Simulation summary

A neutral Se vacancy (VSe) (site 1 of 4) in a sheet of BiSb3Se4Te2 (cell size N_atoms = 20) was studied in DFT-PBEsol, where its ionization potential equals 4.85 eV. A sheet of NbSTe [R3m] (3 layers) was studied in PBE+D3(BJ), where its DOS near EF (about ±0.2 eV) equals 1.077 states/eV per atom. A neutral Sn interstitial in SrSnP [P4/nmm] (24-atom cell) was studied in DFT-PBEsol, where its DOS near EF (about ±0.4 eV) equals 0.239 states/eV per atom. Within SevenNet-0 (machine-learned potential), tetragonal Fe3Co2Pt [P4/mmm] is found to have a C44 of 85.87 GPa, a polycrystalline Poisson's ratio ν (Hill average) of 0.315, a longitudinal acoustic velocity (polycrystalline average) of 4.420 km/s, a transverse wave speed cT in a polycrystalline solid of 2.295 km/s and a θD^el of 332.4 K. The (110) surface of TiWCr2C2 [P4mm] (4.3 Å film) was studied in DFT-PBEsol (remark: doubtful), where its DOS near EF (about ±0.2 eV) equals 0.718 states/eV per atom. Within revTPSS, a neutral Ti vacancy (VTi) in trigonal TiSnSe4 [P-3m1] (vs. pure elements, 24 atoms/cell) (remark: doubtful: it includes the strain energy of another functional's geometry) is found to have a formation enthalpy of 5.05 eV. The (111) surface of vacancy-ordered double perovskite Rb2WCl6 [Fm-3m] (11.4 Å film) was studied in DFT-PBE, where its DOS near EF (about ±0.2 eV) equals 1.246 states/eV per atom. Within DFT-PBE, ZnSiN2 [P3m1] is found to have a unit-cell parameter a of 3.070 angstrom and a unit-cell parameter c of 5.266 angstrom. Within vdW-DF-cx, orthorhombic Fe3Ni2 [Immm] is found to have a total magnetic moment per atom of 1.80 μB/atom. In experiments on Fe0.6Ni0.4 (alloy, Fm-3m), the saturation moment per atom is 1.673 μB (5 K, SQUID magnetometry). A neutral S vacancy in Na3TaS4 [P-43m] (32-atom cell, from the pure elements) was studied in DFT (LDA) (remark: doubtful: it includes the strain energy of another functional's geometry), where its formation enthalpy equals 3.84 eV. Within HSE06@PBE, tetragonal MgHfO3 [I4/mcm] is found to have a theoretical energy gap of 3.70 eV. a (11-20)-oriented trigonal Zn2PI surface [P3m1] (thickness t = 8.1 Å) was studied in DFT-PBEsol, where its theoretical energy gap equals 1.89 eV. A sheet of In2SeS [R3m] (2 layers) was studied in HSE06@PBE (remark: doubtful), where its ionization potential equals 6.46 eV. Within DFT-PBEsol, a neutral O vacancy (VO) (next to 2 Zr) in tetragonal Ba2TaZrO6 [P4/mmm] (cell size N_atoms = 30) is found to have a mean outward NN displacement Δr around the defect of -0.021 angstrom and a max. displacement of host atoms of 0.127 angstrom. zinc-blende HgSe [F-43m] was studied in DFT-r2SCAN (remark: doubtful), where its E_form equals -0.24 eV per atom. In the lab, it shows a formation enthalpy of -59.5 kJ/mol (298 K). A (100) film of Ga2PAs (about 8 Å thick ({11-20} on the underlying hexagonal axes), with N for the outermost As) was studied in DFT-PBE, where its theoretical smallest direct gap equals 1.323 eV.